Q: What does r²SCAN give for Zr4Ru8SnGe3 in Pm-3m, no. 221 (remark: doubtful: the gap is so narrow that the bands may be crossed or inverted)?
A: The theoretical Eg is 0.1 eV.

Task: estimate the HSE06 result for SnBi4S7 in Cm.
Answer: theoretical Eg 0.9 eV

When HfGe (Pnma) is measured, the band gap is 0 eV (metallic, no gap).
Task: estimate the WC result for HfGe in P6_3/mmc, no. 194.
Answer: theoretical Eg 0.0 eV

Q: What does rSCAN give for LiFeBr2I2 in C2, no. 5 (-1.5% (001) biaxial strain)?
A: The theoretical Eg is 1.6 eV.

Task: estimate the HSE06 result for As3N5 in C2/c, no. 15.
Answer: theoretical Eg 3.4 eV

Q: What does HSE06 give for Ba6NiAu in P-31c, no. 163 (under +0.75% shear between [1-100] and [0001])?
A: The theoretical Eg is 0.0 eV.

Q: What does HSE06+D3 give for C6Br6 in P2_1/c, no. 14 (-1.5% (100) biaxial strain)?
A: The theoretical Eg is 3.6 eV.

Q: What does HSE12s give for Co4RhNiAl6 in Imm2, no. 44 (uniaxial [001] strain of -1%)?
A: The theoretical Eg is 0.0 eV.